First-principles data

According to HISS, a Mg-for-Si substitution (Mg_Si) (site 1 of 2) in α-Si3N4 (P31c) (1/12 substitution) has a computed widest gap near the Fermi level of 4.318 eV, a computed gap between filled and empty levels of 1.995 eV, a net spin moment of the cell of 2 μB and a largest spin moment on one atom of 0.621 μB. Experiment gives undoped Si3N4 (P31c) an optical gap of 5.6 eV (powder, diffuse reflectance edge).

According to r2SCAN+D3(BJ), monoclinic MoS2Cl3 (P2_1/c) has a computed widest gap near the Fermi level of 1.574 eV and a computed gap between filled and empty levels of 1.574 eV.

According to HSE06 hybrid DFT, Si substituting for O (4-fold site) in BaZrO3 (I4/mcm) (1 in 24) has a computed widest gap near the Fermi level of 1.675 eV, a computed gap between filled and empty levels of 1.611 eV, a net spin moment of the cell of 2 μB and a largest spin moment on one atom of 0.745 μB. Experimentally, undoped BaZrO3 (cubic perovskite, Pm-3m) has a band gap of 5.3 eV.

According to HSE06 hybrid DFT, orthorhombic NaHSe (Ama2) has a computed widest gap near the Fermi level of 3.731 eV and a computed gap between filled and empty levels of 3.731 eV.

At the HSE06 hybrid DFT level, a neutral Ti vacancy (V_Ti) (5-fold site) in monoclinic Ti3SiO8 (Cm) (36-atom host supercell) (remark: doubtful) shows a computed widest gap near the Fermi level of 2.090 eV.

At the HSE06+D3(BJ) level, a neutral Se vacancy (V_Se) (site 1 of 8) in trigonal ZrSn4S2Se8 (P3m1) (45-atom host supercell) shows a computed widest gap near the Fermi level of 0.957 eV and a computed gap between filled and empty levels of 0.957 eV.

At the B1WC level, a Sc-for-Ga substitution (Sc_Ga) in α-Ga2O3 (R-3c) (1/16 substitution) shows a computed widest gap near the Fermi level of 4.478 eV and a computed gap between filled and empty levels of 4.478 eV. When undoped Ga2O3 (α, corundum, R-3c) is measured, the band gap is 5.1 eV.

According to r2SCAN meta-GGA, a neutral N vacancy (V_N) (site 2 of 4) in monoclinic scandium indium aluminum nitride Sc4InAlN6 (P2/m) (24-atom host supercell) has a computed widest gap near the Fermi level of 0.714 eV and a computed gap between filled and empty levels of 0.000 eV.

According to DD-RSH-CAM, a neutral O vacancy in MgZnO2 (I-42d) (under +0.75% of biaxial strain in the (001) plane, 32-atom cell) has a computed widest gap near the Fermi level of 3.624 eV and a computed gap between filled and empty levels of 3.624 eV. Experimentally, Mg0.5Zn0.5O (alloy) has a band gap of 4.5 eV (film).

At the SOGGA level, a Se-for-Te substitution (Se_Te) (site 1 of 2) in orthorhombic barium indium telluride BaIn2Te4 (Cccm) (1/16 substitution) shows a computed widest gap near the Fermi level of 1.042 eV and a computed gap between filled and empty levels of 1.042 eV.

At the SCAN+rVV10 level, epsilon-FeSi (P213) shows a computed widest gap near the Fermi level of 0.423 eV and a computed gap between filled and empty levels of 0.423 eV. When it is measured, the band gap is 0.05 eV (B20, at low temperature, approximate).

According to SCAN, a sheet of Pb3CdSSe3 has a computed widest gap near the Fermi level of 1.353 eV and a computed gap between filled and empty levels of 1.353 eV.